Computed values

According to DFT (PBEsol), CoNiIr₄ (No. 123) has an isotropic aggregate VS of 3.157 km/s and an elastic-constant Debye temperature TD of 445.3 K.

According to PET-OMAD-S (machine-learned potential), Sr2PtZn (P4/mmm) has a volume of 25.6 Å^3/atom.

According to DFT (PBEsol), ScAgTe2 (R3m) has a formation energy from the elements of -0.76 eV per atom.

According to r2SCAN meta-GGA, Ga2AlB3N2As4 (Cm) has a min. optical phonon freq. at Γ (imag. as negative) of 72.13 cm⁻¹.

At the r2SCAN meta-GGA level, Mg2Zn2STe3 (Pmm2) (+2% uniaxial strain along [100]) shows an a-axis length of 4.373 Å, a unit-cell parameter b of 8.695 Å, a cell length c of 6.015 Å, a mass density of 4.314 g/cm³, an avg. NN distance rNN of 2.554 Å and a minimum first-shell distance around S of 2.453 Å.

At the DFT (PBEsol) level, K₂Li₂PbO₄ (No. 12) shows a theoretical band gap of 1.66 eV.

At the DFT (PBEsol) level, LaNiAs (No. 109) shows a volume of 19.9 Å^3/atom.

At the r2SCAN-L level, Cd₄Be₂STe₅ (No. 156) shows a formation energy from the elements of -0.40 eV per atom.

At the r2SCAN meta-GGA level, Y₂AlSi₂ (No. 71) shows a volume of 20.4 Å^3/atom. In experiments on it, the volume is 20.17 Å³/atom (diffraction).

According to PET-MAD-S 1.6 (machine-learned potential), CsKTiF₆ (No. 149) has an arithmetic mean of the Voigt and Reuss shear moduli of 5.62 GPa, a Young's modulus E in the Hill approximation of 15.30 GPa, a second-order elastic constant C11 of 35.47 GPa, a second-order elastic constant C12 of 27.15 GPa, a second-order elastic constant C13 of 13.33 GPa and a second-order elastic constant C33 of 15.39 GPa.

At the DFT (PBEsol) level, Pt2NiAl3 (R3m) (+1% biaxial strain in the (11-20) plane) shows a volume of 16.4 Å^3/atom.

According to PET-MAD-S 1.6 (machine-learned potential), K₂CaMgF₆ (No. 225) has a volume of 14.7 Å^3/atom.

At the PET-OMAD-S (machine-learned potential) level, Ba2HfPdO6 (Fm-3m) shows a polycrystalline longitudinal sound velocity of 5.974 km/s, an isotropic aggregate VS of 3.445 km/s and an elastic-constant Debye temperature TD of 479.5 K.

At the HSE12 level, Ca₂Pt₅AuAl₄ (No. 65) (under uniaxial strain of +0.75% in the [001] direction) shows an elastic strain energy of 0.738 meV/atom and a uniaxial stress (tension positive) of 1.768 GPa.

According to DFT (PBEsol), MgZn₃O₄ (No. 38) has a volume of 12.3 Å^3/atom.

According to HSE06 hybrid DFT, ε-FeSi-type NiSi (+2.4% strain along [001], no Poisson relaxation) has a min. optical phonon freq. at Γ (imag. as negative) of 75.73 cm⁻¹.